According to PBE, ordered Hf₀.₅Ti₀.₅Si in P2₁/m, No. 11 has a density of states within about 0.4 eV of the Fermi level of 0.368 states/eV per atom.

At the PBE level, the (010) surface of MgCd₂ZnTe₄ in Cm, No. 8 (6.9 Å film) shows an ionization energy of 5.37 eV.

At the PBE level, B2 TiRu shows a lattice constant a of 3.081 Å, a density of 8.460 g/cm³, a mean distance to the nearest neighbour of 2.668 Å and a shortest distance between two atoms of 2.668 Å. When it is measured, a = 3.06 Å.

At the PET-MAD-S 1.6 (machine-learned potential) level, the (110) surface of fluorite-type PtAl₂ (12.6 Å film) shows a surface energy of 1.43 J/m2.

At the PET-OMat-S+D3(BJ) (machine-learned potential) level, the (010) surface of Sr₂HfO₄ in Pbam, No. 55 (5.2 Å film) shows a surface energy of 1.44 J/m2.

At the LDA level, the (11-20) surface of ordered NaCl₀.₅Br₀.₅ in R-3m, No. 166 (8.0 Å film) shows a mean distance to the nearest neighbour of 2.693 Å, a distance between the film's outermost nuclei of 6.235 Å and a shortest distance between two atoms of 2.650 Å.

At the SevenNet-l3i5 (machine-learned potential) level, InGaTeSe in P2/m, No. 10 (remark: doubtful: the cell and its end members may not have kept one structure) shows an energy of mixing from InGaTe2 and InGaSe2 in the P2/m structure of 17.76 meV/atom.

At the PBE level, ordered Hf₀.₂₅Zr₀.₇₅ in P6₃/mmc, No. 194 shows a density of states within about 0.2 eV of the Fermi level of 0.896 states/eV per atom.

According to LDA, a substitutional In impurity at the Zn site (next to 3 S and 1 Se) in ordered ZnS₀.₅Se₀.₅ in R3m, No. 160 (1 in 14) (remark: doubtful: the moment doesn't fit the electron count, so bands are partly filled on this k-mesh) has a net spin moment of the cell of 0.779 μB and a largest spin moment on one atom of 0.235 μB.

At the HSE06 level, a nanosheet of HfSn₂S₄Se₂ (remark: doubtful) shows an electron affinity of 5.42 eV.

At the PW91 level, the (100) surface of GeSc₂Se₂Te₂ in Imm2, No. 44 (8.5 Å film) shows an ionization energy of 4.69 eV.

According to PBE, a neutral Se antisite on the Te site in Sc₂SeTe₂ in P-6m2, No. 187 (35-atom cell) (remark: doubtful) has a density of states within about 0.4 eV of the Fermi level of 0.118 states/eV per atom.

At the PET-MAD-S 1.6+D3(BJ) (machine-learned potential) level, a sheet of 1T-SnSe2 in P-3m1 (3 layers) shows a cleavage energy of 0.31 J/m2.

At the PBE level, a neutral vanadium-site vacancy in Sr₂GaVO₆ in Fm-3m, No. 225 (40-atom cell) (remark: doubtful: the moment doesn't fit the electron count, so bands are partly filled on this k-mesh) shows a calculated widest gap near the Fermi level of 1.305 eV and a calculated gap between filled and empty levels of 0.000 eV.

According to r2SCAN, InScO₃ in R3c, No. 161 (remark: doubtful: it includes the strain energy of another functional's geometry) has a formation energy of -2.81 eV/atom.

At the HSE03 level, a nanosheet of GeS shows an ionization energy of 4.70 eV.

At the r2SCAN level, Hg substituting for Ag in CsKAgScCl6 in F-43m (1 in 4) shows a lattice constant a of 10.47 Å, a mean distance from the doped site to its 6 nearest neighbours of 2.790 Å and a change in volume per atom of 2.441 %.

At the PBEsol+D3(BJ) level, Ag₃SbO₄ in P-43n, No. 218 shows a density of states within about 0.4 eV of the Fermi level of 0.411 states/eV per atom.

According to PBE+D3(BJ), the (100) surface of ordered AlP₀.₈As₀.₂ in Imm2, No. 44 (7.8 Å film) (remark: doubtful: it includes the strain energy of another functional's geometry) has a surface energy of 1.10 J/m2.

At the LDA level, a neutral Ge-site vacancy in ordered CoGe₀.₂₅Si₀.₇₅ in R3, No. 146 (32-atom cell) (remark: doubtful: the moment doesn't fit the electron count, so bands are partly filled on this k-mesh) shows a net spin moment of the cell of 0.972 μB and a largest spin moment on one atom of 0.088 μB.

According to PBE0@PBE, a nanosheet of Bi₄SSe₃Te₂ in C2/m, No. 12 (2 layers) has an electron affinity of 4.48 eV.

At the PBE level, a neutral Au-site vacancy in AuCuSn₂ in P-6m2, No. 187 (32-atom cell) (remark: doubtful) shows a density of states within about 0.4 eV of the Fermi level of 0.353 states/eV per atom.

According to PBEsol, the (110) surface of CoNiAl2 in P4/mmm (6.0 Å film) has a surface energy of 2.08 J/m2.

At the PBE+D3(BJ) level, TiSn₂S₆ in C2/m, No. 12 shows a lattice constant a of 13.11 Å, a lattice constant b of 3.570 Å and a lattice constant c of 8.367 Å.

According to PBE, a substitutional O impurity at the N site in Ti₂CN in R-3m, No. 166 (25% O) has a lattice constant a of 3.033 Å, a lattice constant c of 14.96 Å, a mean distance from the doped site to its 6 nearest neighbours of 2.203 Å and a change in volume per atom of 0.504 %.

At the LDA level, ordered Zr₀.₅Ti₀.₅N in R-3m, No. 166 shows a density of states within about 0.4 eV of the Fermi level of 0.385 states/eV per atom.

According to PBE, the (010) surface of W₃Ge₂Si₄ in C2/m, No. 12 (6.9 Å film) has a surface energy of 2.01 J/m2.

According to LDA, a nanosheet of δ-GaSe in P6₃mc, No. 186 (4 layers) has an electron affinity of 4.40 eV. Experimentally, GaSe (phase not stated) has an electron affinity of 3.35 eV.

According to r²SCAN+D3(BJ), a nanosheet of Sn₂PtS₄Se₂ in C2/m, No. 12 (2 layers) has a cleavage energy of 0.32 J/m2.

At the LDA level, a neutral Ga-site vacancy (next to 1 As and 3 Bi) in Ga₂AsBi in R3m, No. 160 (28-atom cell, from the pure elements) shows a formation energy of 0.59 eV.

According to LDA, a nanosheet of Tl₅InI₆ (remark: doubtful) has an electron affinity of 2.74 eV.

According to rev-vdW-DF2, a substitutional Br impurity at the S site (site 2 of 3) in ZrTi₂S₆ in P-3m1, No. 164 (16.7% Br) has a calculated gap between filled and empty levels of 0.000 eV.